{"formula": "In2Cu3Ni3", "sg": "R-3m", "xc": "MACE-MPA-0 (machine-learned potential)", "elastic constant C11 [GPa]": 208.2, "elastic constant C12 [GPa]": 103.1, "elastic constant C13 [GPa]": 79.04, "elastic constant C33 [GPa]": 236.4, "elastic constant C44 [GPa]": 24.82}
{"formula": "B20 RuSi", "case": "+0.75% [001] uniaxial strain", "xc": "DFT (PBE)", "volume [Å³ per atom]": 13.3}
{"formula": "defect chalcopyrite Ga2CdS4", "sg": "I-4", "xc": "DFT (PBE)", "lowest optical phonon at the zone centre (negative if imaginary) [cm⁻¹]": 79.22, "mean electronic relative permittivity": 5.835, "long-wavelength refractive index (mean over directions)": 2.416, "birefringence (extraordinary less ordinary index)": 0.002, "measured": "electronic permittivity = 6.2 (along c, 300 K), refractive index = 2.3 (in the basal plane)"}
{"formula": "CoCuAgF6", "sg": "P42nm", "xc": "PBE+U", "formation energy [eV per atom]": -1.85}
{"formula": "Cd2Re2O7", "sg": "Fd-3m", "xc": "DFT (PBEsol)", "lattice constant a [Å]": 10.27, "density [g/cm³]": 8.706, "mean distance to the nearest neighbour [Å]": 2.013, "measured": "a = 10.223 Å (α-pyrochlore), density = 8.82 g/cm³ (pyrochlore, single crystal, pycnometry)"}
{"formula": "AlGa3N2As2", "sg": "P-4m2", "xc": "SevenNet-l3i5 (machine-learned potential)", "remark": "doubtful: it relaxed to a cell whose proportions differ from the given one's by over 8%", "formation energy [eV per atom]": -0.36}
{"formula": "Mn2TiMoO7", "sg": "Cm", "xc": "MACE-MPA-0 (machine-learned potential)", "volume [Å³ per atom]": 14.4}
{"formula": "Mo2W", "sg": "P-3m1", "xc": "DFT (PBE)", "density of states within about 0.2 eV of the Fermi level [states/eV per atom]": 0.568, "mean Fermi velocity [10⁵ m/s]": 7.348}
{"formula": "alpha-GeTe", "sg": "R3m", "xc": "optB88-vdW", "calculated band gap [eV]": 0.72, "measured": "optical gap = 0.8 eV (crystalline, approximate absorption edge, probably Burstein-shifted above the true gap)"}
{"formula": "AgKCl2", "sg": "P-3m1", "xc": "PW91", "elastic constant C13 [GPa]": 21.33, "elastic constant C33 [GPa]": 52.63, "elastic constant C44 [GPa]": 7.12, "Poisson's ratio (Hill average)": 0.394, "longitudinal speed of sound in a polycrystal [km/s]": 3.322, "transverse speed of sound in a polycrystal [km/s]": 1.391}
{"formula": "rock salt CuO", "xc": "DFT (PBE)", "remark": "doubtful", "volume [Å³ per atom]": 9.6, "measured": "CuO (C2/c): volume = 9.85 Å³/atom (diffraction)"}
{"formula": "W3Nb3PtAg", "sg": "Pmmm", "xc": "r2SCAN+SOC", "volume [Å³ per atom]": 16.7}
{"formula": "WMoRuO9", "sg": "P4mm", "xc": "DFT (PBEsol)", "formation energy [eV per atom]": -1.65}
{"formula": "SnHfS4", "sg": "P3m1", "xc": "DFT (PBE)", "calculated smallest direct gap [eV]": 1.817}
{"formula": "face-centered cubic Ti", "xc": "DFT-LDA", "volume [Å³ per atom]": 16.1, "measured": "Ti (P63/mmc): volume = 17.66 Å³/atom (diffraction)"}
{"formula": "ZrSiO4", "sg": "C2", "xc": "DFT (PBEsol)", "calculated band gap [eV]": 5.00, "measured": "ZrSiO4 (amorphous): band gap = 6.0 eV"}